{"formula": "S2 Se2 Sn1 Ti1", "case": "two-dimensional crystal", "xc": "HSE03", "calculated bandgap [eV]": 0.00}
{"formula": "Li3PO4", "sg": "Pmn21", "case": "on the lattice of Li3VO4", "experimental value": "unstrained Li3PO4 (Pnma): optical gap 8.16 eV (single crystal, 293 K, optical absorption edge at K = 100 cm-1)", "xc": "HSEsol", "calculated bandgap [eV]": 7.05}
{"formula": "N8 Si3 Zr3", "sg": "R3", "case": "in the Ge3Si3N8 lattice", "xc": "PBE", "calculated bandgap [eV]": 1.73}
{"formula": "Cd5 S2 Se2 Te1", "sg": "I-4m2", "case": "under an applied pressure of 1 GPa", "xc": "PBEsol", "calculated bandgap [eV]": 0.42}
{"formula": "Ge1 O4 Si1", "sg": "I-4", "case": "+1.5% isotropic strain within the (110) plane", "xc": "LDA", "calculated bandgap [eV]": 4.26}
{"formula": "Ge2 Pb1 Si2", "sg": "R3m", "case": "under an applied pressure of 1 GPa", "xc": "revTPSS", "calculated bandgap [eV]": 0.00}
{"formula": "δ-iron selenide", "xc": "HSE03", "calculated bandgap [eV]": 0.00}
{"formula": "Mg1 O2 Zn1", "sg": "C2/m", "experimental value": "Mg0.5Zn0.5O (alloy): band gap 4.5 eV (film)", "xc": "r2SCAN", "calculated bandgap [eV]": 3.36}
{"formula": "Au1 Ga1 O1 Te1", "sg": "R3m", "case": "under an applied pressure of 2 GPa", "xc": "PBE+D4", "calculated bandgap [eV]": 0.00}
{"formula": "Au2 Br1 I1", "sg": "I41md", "xc": "HSE06@PBE", "calculated bandgap [eV]": 2.47}
{"formula": "Cd2 Pb6 S3 Se5", "sg": "Pm", "xc": "HSE06@PBE", "calculated bandgap [eV]": 0.93}
{"formula": "Hf1 O6 Pb2 Ti1", "sg": "P4mm", "xc": "HSE06", "calculated bandgap [eV]": 3.74}
{"formula": "AlN (aluminum nitride)", "sg": "P-6m2", "experimental value": "AlN (phase not stated): band gap 6.2 eV (298 K, second group's measurement, ±0.1 eV, optical absorption)", "xc": "HSE06", "calculated bandgap [eV]": 2.86}
{"formula": "GeSnO3", "sg": "Pm-3m", "xc": "HSE06@PBE", "calculated bandgap [eV]": 3.26}
{"formula": "Ge1 Ni2 Si1 Ti2", "sg": "P21/m", "case": "-0.5% isotropic strain within the (010) plane", "xc": "SCAN", "calculated bandgap [eV]": 0.00}
{"formula": "B2 N3 Sc1", "sg": "P63/mmc", "xc": "LDA", "calculated bandgap [eV]": 0.00}